Within r2SCAN, V2Pd5Pt5 in C2/m is found to have a volume per atom of 15 Å^3/atom. CaY5Au6 in Cmmm was studied in r2SCAN, where its volume per atom equals 23 Å^3/atom. ScMgIr4Ga2 in P4/mmm was studied in r2SCAN, where its volume per atom equals 15 Å^3/atom. Within r2SCAN+U, Sr2Mn(BO3)2 in R-3m is found to have a volume per atom of 12 Å^3/atom. Within r2SCAN, Mg2Pt2Zn3 in C2/m is found to have a volume per atom of 16 Å^3/atom. Within r2SCAN, Ba2Ir2Zn3Ga in Cm is found to have a volume per atom of 23 Å^3/atom. Ti5FeRu4 in P4/mmm was studied in r2SCAN, where its volume per atom equals 14 Å^3/atom. Within r2SCAN, V2PtGe in P4/mmm is found to have a volume per atom of 14 Å^3/atom. Within r2SCAN+rVV10, In2GaPuI6 in R3 is found to have a volume per atom of 43 Å^3/atom. RhPd2Ga8 in C2/m was studied in r2SCAN, where its volume per atom equals 16 Å^3/atom. Y3Rh8In in R3m was studied in r2SCAN, where its volume per atom equals 17 Å^3/atom. Within r2SCAN, Mg12Ag2Ga5 in C2/m is found to have a volume per atom of 20 Å^3/atom. SrNi4Sb12 in Im-3 was studied in r2SCAN, where its volume per atom equals 24 Å^3/atom. Within r2SCAN+rVV10, BaAg2AlTe4 in I-42m is found to have a volume per atom of 31 Å^3/atom. LaMgCu17 in R3m was studied in r2SCAN, where its volume per atom equals 13 Å^3/atom. Within r2SCAN+rVV10, alpha-platinic iodide is found to have a volume per atom of 35 Å^3/atom. Experimentally, it has a volume of 34.80 Å³/atom (diffraction). La2YZrP4 in P2/m was studied in r2SCAN, where its volume per atom equals 24 Å^3/atom. Rb5GaBr6 in C2/m was studied in r2SCAN+rVV10, where its volume per atom equals 38 Å^3/atom. LiCrH4 in I41/amd was studied in r2SCAN, where its volume per atom equals 7 Å^3/atom. La3Mg2Zn7 in R-3m was studied in r2SCAN, where its volume per atom equals 21 Å^3/atom. CsLu5Se8 in C2/m was studied in r2SCAN+rVV10, where its volume per atom equals 28 Å^3/atom. Tl2MnBr4 in P21/m was studied in r2SCAN+U+rVV10, where its volume per atom equals 33 Å^3/atom. C5H5N5 in P21/c was studied in r2SCAN+rVV10, where its volume per atom equals 9 Å^3/atom. In the lab, C5H5N5 (P21/c) shows a volume of 9.58 Å³/atom (100 K, diffraction). Ca3Ge2Si2 in C2/m was studied in r2SCAN, where its volume per atom equals 23 Å^3/atom. Within r2SCAN, DyNiB4 in I4/mmm is found to have a volume per atom of 10 Å^3/atom. Within r2SCAN, Li6H4O in Cmcm is found to have a volume per atom of 8 Å^3/atom. Within r2SCAN, Ba2Ag3Zn2 in Cmcm is found to have a volume per atom of 27 Å^3/atom. Within r2SCAN+U+rVV10, LiTiI4 in P2/m is found to have a volume per atom of 33 Å^3/atom. Within r2SCAN+rVV10, RbAg2Cl3 in Immm is found to have a volume per atom of 26 Å^3/atom. Rb2NiFeS4 in Fddd was studied in r2SCAN+rVV10, where its volume per atom equals 25 Å^3/atom. Ca3Ag2Zn7 in R-3m was studied in r2SCAN, where its volume per atom equals 19 Å^3/atom. Sr3Au4Si4 in Immm was studied in r2SCAN, where its volume per atom equals 22 Å^3/atom.